Computed values

In experiments on Mg3Sb2 (P-3m1), the thermal conductivity is 1.4 W/(m K) (300 K, lattice part, undoped p-type, approximate). We ran Boltzmann equation in r2SCAN on alpha-magnesium antimonide (temperature: 300) and found that its mean lattice thermal conductivity at 300 K by the Boltzmann equation in r2SCAN is 1.39 W/(m K), its lattice thermal conductivity in its worst direction at 300 K by the Boltzmann equation in r2SCAN is 1.34 W/(m K), its ratio of the best direction's lattice thermal conductivity to the worst's at 300 K by the Boltzmann equation in r2SCAN is 1.11, its mean width of the phonons, as a share of their frequency, in r2SCAN at 300 K is 7.3 % and its share of the lattice thermal conductivity that is tunnelling between modes in r2SCAN at 300 K is 11 %.
We ran r2SCAN on Ta₃Re (space group #123) and found that its magnetic moment is 0.00 μB/atom.
We ran r2SCAN+U on Bi₂CuFeO₆ (space group #146) and found that its density is 8.69 g/cm³ and its energy above competing phases is 64 meV/atom.
When Ca₂La₃GeAs₂N (space group #63) (temperature: 300, bands: hse06, doping: 20) is calculated with r2SCAN's bands fitted to HSE06's (with spin-orbit coupling), the band gap of the bands used, in HSE06 with spin-orbit coupling, negative for an overlap is -0.09 eV.
When Co2SiO4 (orthorhombic, Pnma) is measured, the formation enthalpy is -1398.7 kJ/mol (298 K). We ran r2SCAN on spinel cobalt orthosilicate and found that its formation energy is -1.89 eV/atom.
When V₃MoO₆ (space group #146) is calculated with r2SCAN+U, with HSE06's ε∞, the highest vibration at Γ, with the longitudinal shift is 697 cm⁻¹ and the largest principal refractive index is 2.65.
When YAl(BO₃)₂ (101̄4) (space group #148) is calculated with r2SCAN, the surface energy is 0.90 J/m2.
We ran r2SCAN on IrSbTe (space group P213) and found that its volume is 22.3 Å³/atom.
We ran r2SCAN on Li₄ZnGa₂ (space group #166) and found that its density is 3.76 g/cm³, its cohesive energy is 2.20 eV/atom and its states at Fermi level is 0.178 per eV per atom.
When Rb₄Hf₂(O₂)F₁₀ (space group #71) is calculated with HSE06, the theoretical least direct gap is 6.35 eV.
Experiment gives Hg2GeTe4 (I-4) a band gap of 0.4 eV (polycrystal, Goldsmid-Sharp estimate from the measured Seebeck maximum). We ran HSE06 on Hg₂GeTe₄ (space group #82) and found that its theoretical band gap is 0.79 eV.
When La₂YGa₃Al₂O₁₂ (1 0 0) (space group #142) is calculated with r2SCAN, the surface energy is 1.36 J/m2.